Formula  Space group  System  measured  Functional  Calculated band gap [eV]
In7P2As3Sb2  R3m  +0.5% uniaxial strain along [0001]  -  HSE  0.0
GaMo2C MAX phase  -  -1.6% strain applied along the [0001] axis  unstrained GaMo2C (MAX phase, P63/mmc): band gap 0 eV (a metal, no gap)  LDA (VWN)  0.0
hexagonal ordered CuIn0.5Ga0.5O2  P-6m2  -  -  HSE  1.9
monoclinic Cr2NiS4  C2/m  -  -  WC  0.0
triclinic C32H34N2O2S2  P-1  4.5 GPa  -  DD-PBE0  1.9
hexagonal In2NiIrMg4  P-6m2  -  -  vdW-DF3-opt1  0.0
rhombohedral bismuth nickel oxide  R3m  lattice fixed to that of BiFeO3  unstrained BiNiO3 (triclinic distorted perovskite, P-1): band gap 1.1 eV (powder, soft X-ray emission and absorption)  PBEsol+DMFT  0.0
cubic AuW2Se4  Fd-3m  -  -  HSE03  0.0
trigonal InZn2Sb2  P-3m1  -  -  HSE  0.0
Co3Rh2PtNi2  Cm  -  -  HSEsol  0.0
rhombohedral Al2Ga4InSb7  R3m  -  -  HSE  0.6
rhombohedral Ni3IrTi4  R-3m  (0001) plane strained biaxially by +0.8%  -  r2SCAN+rVV10  0.0